{"compound": "cubic perovskite CsPbBr3", "method": "PET-OMAD-S (machine-learned potential)", "volume per atom [Å³/atom]": 40.5, "lab value": "volume = 40.45 Å³/atom (diffraction)"}
{"compound": "rock-salt TiN", "space_group": "Fm-3m", "system": "at 6 GPa", "method": "PBEsol", "volume per atom [Å³/atom]": 9.2, "lab value": "TiN (Fm-3m) at ambient pressure: volume = 9.49 Å³/atom (diffraction)"}